formula & space group & system & theory & remark & result & measured \\
\hline
HfTiSi2 & P21/m & -2.4% uniaxial strain along [001], other dimensions held & DFT (PBEsol) & - & DOS near E_F (about ±0.2 eV) 0.263 states/eV per atom; elastic strain energy 7.300 meV atom⁻¹; uniaxial stress (+ tensile, − compressive) -6.225 GPa & - \\
IrCu2Al3 & Cmmm & +3.6% biaxial strain in the (001) plane & DFT-LDA & - & DOS near E_F (about ±0.2 eV) 0.271 states/eV per atom; elastic strain energy 18.37 meV atom⁻¹; ⟨σ_∥⟩ (tension positive) 6.596 GPa & - \\
rhombohedral AuCuF2 & R3m & under an applied pressure of 1.5 GPa & DFT (PBE) & doubtful & DOS near E_F (about ±0.2 eV) 0.743 states/eV per atom; electron spin polarization in an energy window around E_F -58.41 % & - \\
orthorhombic GeSi3Sn2 & F222 & - & r2SCAN meta-GGA & - & DOS near E_F (about ±0.2 eV) 0.369 states/eV per atom & - \\
TaWCN & R3m & -3% uniaxial strain along [0001] & DFT (PBE) & - & DOS near E_F (about ±0.2 eV) 0.338 states/eV per atom; average electron speed at the Fermi level 6.422 10⁵ m/s & - \\
B2 MgPd & - & - & DFT (PBE) & - & DOS near E_F (about ±0.2 eV) 0.458 states/eV per atom; average electron speed at the Fermi level 7.892 10⁵ m/s & - \\
rhombohedral BiFe2O6Ru & R3 & - & DFT (PBEsol) & - & DOS near E_F (about ±0.2 eV) 0.534 states/eV per atom; electron spin polarization in an energy window around E_F -82.07 %; maximum spin magnetic moment on a single atom 3.547 Bohr magnetons & - \\
WAu & Pm-3m & - & DFT (PBEsol) & - & DOS near E_F (about ±0.2 eV) 1.259 states/eV per atom; average electron speed at the Fermi level 3.607 10⁵ m/s & - \\
PdPtGe & Pm & -0.8% biaxial strain in the (010) plane & DFT (PBE) & - & DOS near E_F (about ±0.2 eV) 0.240 states/eV per atom; elastic strain energy 0.538 meV atom⁻¹; ⟨σ_∥⟩ (tension positive) -0.740 GPa & - \\
trigonal NbS2Se2Sn & P3m1 & under an applied pressure of 4 GPa & DFT-LDA & - & DOS near E_F (about ±0.2 eV) 0.477 states/eV per atom & - \\
tetragonal Pt2Si & - & (110) biaxial strain, ε = +1.2% & vdW-DF & - & DOS near E_F (about ±0.2 eV) 0.260 states/eV per atom; average electron speed at the Fermi level 10.47 10⁵ m/s; elastic strain energy 5.522 meV atom⁻¹; ⟨σ_∥⟩ (tension positive) 4.139 GPa & - \\
CdIn2 & Fm-3m & on the lattice of AuIn2 & DFT (PBEsol) & - & DOS near E_F (about ±0.2 eV) 0.367 states/eV per atom; average electron speed at the Fermi level 13.39 10⁵ m/s & - \\
SrScSn2Si2 & Amm2 & - & DFT (PBEsol) & - & DOS near E_F (about ±0.2 eV) 0.433 states/eV per atom & - \\
hexagonal CaCdSb & P-62m & - & revPBE & - & DOS near E_F (about ±0.2 eV) 0.506 states/eV per atom & - \\
cubic CFe4 & P-43m & same cell size and shape as Fe4N & AM05 & - & DOS near E_F (about ±0.2 eV) 1.009 states/eV per atom; electron spin polarization in an energy window around E_F -62.67 %; maximum spin magnetic moment on a single atom 2.105 Bohr magnetons & - \\
stannite-type Cu2GeTe4Zn & - & (001) biaxial strain, ε = +1.6% & PBE+D3(BJ) & doubtful & DOS near E_F (about ±0.2 eV) 0.111 states/eV per atom & - \\
Sr2CuWO6 & Fm-3m & - & MS2 & - & DOS near E_F (about ±0.2 eV) 0.204 states/eV per atom; electron spin polarization in an energy window around E_F -100 %; maximum spin magnetic moment on a single atom 0.701 Bohr magnetons & Sr2CuWO6 (I4/m): ordered moment 0.57 μB (for Cu, 3 K, high-flux neutron powder diffraction) \\
ZrNb3Si4 & Pmm2 & - & DFT-LDA & - & DOS near E_F (about ±0.2 eV) 0.493 states/eV per atom & - \\
RuRhCo8 & P3m1 & - & DFT (PBE) & - & DOS near E_F (about ±0.2 eV) 1.032 states/eV per atom; electron spin polarization in an energy window around E_F -37.30 %; maximum spin magnetic moment on a single atom 1.740 Bohr magnetons & - \\
3R-CaGe2 & - & - & r2SCAN meta-GGA & - & DOS near E_F (about ±0.2 eV) 0.134 states/eV per atom & - \\
orthorhombic GePdPtSi & Pmn21 & - & DFT (PBEsol) & - & DOS near E_F (about ±0.2 eV) 0.246 states/eV per atom & - \\
trigonal MnPdTe2 & P-3m1 & under uniaxial strain of -1.5% in the [0001] direction, other dimensions fixed & DFT-LDA & - & DOS near E_F (about ±0.2 eV) 0.574 states/eV per atom; electron spin polarization in an energy window around E_F 3.26 %; maximum spin magnetic moment on a single atom 3.553 Bohr magnetons & - \\
SSeTi & - & 2D sheet & DFT (PBE) & - & DOS near E_F (about ±0.2 eV) 0.230 states/eV per atom; mean in-plane stiffness (2D Young's modulus) 66.09 N/m & - \\
ZrCuPb & P63/mmc & +2.4% biaxial strain in the (0001) plane, other dimensions held & DFT (PBE) & - & DOS near E_F (about ±0.2 eV) 0.425 states/eV per atom; elastic strain energy 15.03 meV atom⁻¹; ⟨σ_∥⟩ (tension positive) 5.014 GPa & - \\
rhombohedral C5WZr4 & R-3m & - & r2SCAN+rVV10 & - & DOS near E_F (about ±0.2 eV) 0.207 states/eV per atom & - \\
TiCo2Hg & Fm-3m & - & DFT-LDA & doubtful & DOS near E_F (about ±0.2 eV) 0.355 states/eV per atom & - \\
orthorhombic Ni2SrTiZn & Amm2 & (001) biaxial strain, ε = +2% & r2SCAN meta-GGA & - & DOS near E_F (about ±0.2 eV) 0.836 states/eV per atom; elastic strain energy 2.890 meV atom⁻¹; ⟨σ_∥⟩ (tension positive) 1.297 GPa & - \\
trigonal Co3Cu4Pt & P3m1 & under biaxial strain of +2.4% in the (0001) plane, other dimensions fixed & DFT (PBEsol) & - & DOS near E_F (about ±0.2 eV) 0.675 states/eV per atom; electron spin polarization in an energy window around E_F -49.78 %; maximum spin magnetic moment on a single atom 1.678 Bohr magnetons; elastic strain energy 19.38 meV atom⁻¹; ⟨σ_∥⟩ (tension positive) 10.38 GPa & - \\
TaNbCN & Pmm2 & +3% uniaxial strain along [010], other dimensions held & r2SCAN meta-GGA & - & DOS near E_F (about ±0.2 eV) 0.548 states/eV per atom; average electron speed at the Fermi level 3.621 10⁵ m/s; elastic strain energy 16.67 meV atom⁻¹; uniaxial stress (+ tensile, − compressive) 15.51 GPa & - \\
orthorhombic CrN3TiZr & Imm2 & (001) biaxial strain, ε = -1% & DFT (PBE) & - & DOS near E_F (about ±0.2 eV) 0.353 states/eV per atom; electron spin polarization in an energy window around E_F -13.18 %; maximum spin magnetic moment on a single atom 2.079 Bohr magnetons; elastic strain energy 3.143 meV atom⁻¹; ⟨σ_∥⟩ (tension positive) -4.879 GPa & - \\
HfAu2 & I4/mmm & at 2 GPa & DFT (PBE) & - & DOS near E_F (about ±0.2 eV) 0.473 states/eV per atom; average electron speed at the Fermi level 3.032 10⁵ m/s & - \\
orthorhombic AgCoCu3 & Imm2 & under uniaxial strain of -1.5% in the [010] direction, other dimensions fixed & DFT (PBE) & - & DOS near E_F (about ±0.2 eV) 0.893 states/eV per atom; electron spin polarization in an energy window around E_F -64.84 %; maximum spin magnetic moment on a single atom 1.597 Bohr magnetons; elastic strain energy 1.550 meV atom⁻¹; uniaxial stress (+ tensile, − compressive) -2.328 GPa & - \\